Simulation summary

compound & space group & case & method & remark & result & expt. \\
\hline
Bi1 Mg1 O6 Rh2 & R3, no. 146 & fluorine-for-oxygen substitution (3-fold site), substituted fraction x = 1/24 & r²SCAN+rVV10 & - & density of states within about 0.4 eV of the Fermi level 0.267 states/eV per atom & - \\
Np1 O5 Se1 & P2$_{1}$/m, no. 11 & two-dimensional (2D) nanosheet, 2-layer slab & EV93 & doubtful: the result may owe much to the strain of another method's geometry & electron affinity 5.41 eV & - \\
Mo2 Nb2 Ta1 W4 & C2/m, no. 12 & - & HSE & doubtful: it includes the strain energy of another functional's geometry & formation energy -0.08 eV per atom & - \\
C1 N2 O2 Y2 & P-3m1, no. 164 & (11-20) facet, d$_{slab}$ = 5.5 Å & HSE12 & - & calculated band gap 4.05 eV & - \\
Hf5 Si4 & P-31m, no. 162 & neutral oxygen at an interstitial site, Si-rich limit, 54-atom supercell & TPSS & doubtful: it includes the strain energy of another functional's geometry & formation energy -2.36 eV & - \\
Al6 Pd5 & C2/m, no. 12 & - & HISS & - & density of states within about 0.4 eV of the Fermi level 0.245 states/eV per atom & - \\
Ca4Zn2N2BiSb & Pm & - & MS-B86bl & doubtful: it includes the strain energy of another functional's geometry & formation energy -0.66 eV per atom & - \\
In1 Lu1 Pd6 Sc3 Y1 & Imm2, no. 44 & - & HSE & - & calculated band gap 0.00 eV & - \\
ceria (CeO2) & Fm-3m & K substituting for Ce, 1 in 8 & GGA-PBEsol & - & substitution energy 12.27 eV & - \\
Mg2WPd9 & P4/mmm & neutral Mg vacancy, 48-atom cell, from the pure elements & r²SCAN+SOC & doubtful: it includes the strain energy of another functional's geometry & formation energy 3.30 eV & - \\
ordered AgFeRh$_{4}$Al$_{1.5}$Ga$_{0.5}$ & I4/mmm, no. 139 & - & r²SCAN & doubtful: it includes the strain energy of another functional's geometry & energy of mixing from AgFeRh4Al2 and AgFeRh4Ga2 in the P4/mmm structure 3.159 meV/atom & - \\
Ag1 Cu2 Y3 & P4/mmm, no. 123 & (110) facet, d$_{slab}$ = 9.8 Å & MACE-MPA-0 (machine-learned potential) & - & surface energy 0.94 J/m² & - \\
Mg1 Pb1 S1 Se1 & P-6m2, no. 187 & with +1.6% equibiaxial strain parallel to (0001) in the ordered crystal's frame & GGA-PBEsol & - & lattice constant a 3.982 Å; lattice constant c 13.70 Å & - \\
Al3 As1 N2 & P6$_{3}$mc, no. 186 & neutral hydrogen at an interstitial site, vs. pure elements, 48 atoms/cell & rev-vdW-DF2 & doubtful: it includes the strain energy of another functional's geometry & formation energy 0.47 eV & - \\
F9 Pd1 Pt2 & P321, no. 150 & - & PET-MAD-S 1.6 (machine-learned potential) & - & volume 14.2 Å³ per atom & - \\
Ca2 Sr1 Zn2 & Cmmm, no. 65 & - & HSE & - & density of states within about 0.2 eV of the Fermi level 0.657 states/eV per atom & - \\
manganese(II) dicyanamide & P4$_{2}$/mnm, no. 136 & phosphorus-for-nitrogen substitution (next to 1 C), substituted fraction x = 1/24 & PET-OMat-S (machine-learned potential) & not the ground state & substitution energy 1.85 eV & - \\
Ba1 Co2 S3 & Cmcm, no. 63 & - & HSE03 & - & largest spin moment on one atom 2.427 μB & - \\
Ag2 As1 Se3 & Imm2, no. 44 & - & r²SCAN+D4 & - & volume 25.4 Å³ per atom & - \\
Ti4InGeC2 & P-6m2 & (11-20) surface, 4.6 Å film & HISS & - & calculated band gap 0.00 eV & - \\
Al2 C2 Cr1 Nb3 & P3m1, no. 156 & indium-for-aluminum substitution (15-fold site), substituted fraction x = 1/8 & PET-OMAD-S (machine-learned potential) & - & substitution energy 0.51 eV & - \\
In1 Mg2 Rh4 Ti1 & P4/mmm, no. 123 & - & optB88-vdW & - & density of states within about 0.4 eV of the Fermi level 0.284 states/eV per atom & - \\
GaSb & P42/mnm & (001) surface, 8.7 Å film & LAK & doubtful: it includes the strain energy of another functional's geometry & surface energy 0.45 J/m² & - \\
Pb7Se6Te & C2/m & (100) surface, 13.6 Å film & PET-OMAD-S (machine-learned potential) & - & surface energy 0.30 J/m² & - \\
Bi2 O9 Si3 & P6$_{3}$/m, no. 176 & tungsten-for-silicon substitution, substituted fraction x = 1/6 & DD-RSH-CAM & doubtful & calculated widest gap near the Fermi level 4.025 eV & - \\
MoTe2 & - & Al substituting for Mo in a sheet, 6.25% Al & r²SCAN & - & net spin moment of the cell 3 μB; largest spin moment on one atom 0.497 μB & - \\
Au1 Zn2 Zr1 & Fm-3m, no. 225 & (110) facet, d$_{slab}$ = 4.5 Å & PET-OMAD-S (machine-learned potential) & - & surface energy 1.24 J/m² & - \\
TiPt3 & - & (100) film, about 8 Å thick, with Pd for the outermost Pt & GGA-PBEsol & - & mean distance to the nearest neighbour 2.631 Å; height between the outermost atoms 5.815 Å; distance from a replaced site to the nearest atom of the rest of the film 2.670 Å & - \\
ordered Cd$_{0.25}$Zn$_{0.75}$S & Cm, no. 8 & neutral vacancy on the sulfur sublattice (site 3 of 4), periodic cell with 32 atoms & GGA-PBEsol & - & calculated widest gap near the Fermi level 1.612 eV; calculated gap between filled and empty levels 1.612 eV & Cd0.25Zn0.75S (alloy, P63mc): band gap = 3.2 eV (film, optical absorption) \\
Ge1 Ti2 & P4/nmm, no. 129 & manganese-for-titanium substitution (5-fold site), substituted fraction x = 1/16 & HSE & doubtful: the cells may be in different spin or electronic states, so their differences needn't come from the stated change & density of states within about 0.4 eV of the Fermi level 0.427 states/eV per atom; spin polarisation near the Fermi level -6.60 %; net spin moment of the cell 4.534 μB & - \\
Ag4 La5 Sn1 & P4/mmm, no. 123 & (101) facet, d$_{slab}$ = 14.6 Å & r²SCAN & - & density of states within about 0.2 eV of the Fermi level 0.888 states/eV per atom & - \\
Al4NP3 & Amm2 & Zn substituting for Al (next to 4 P), 1 in 24 & HSE & - & calculated gap between filled and empty levels 0.000 eV & - \\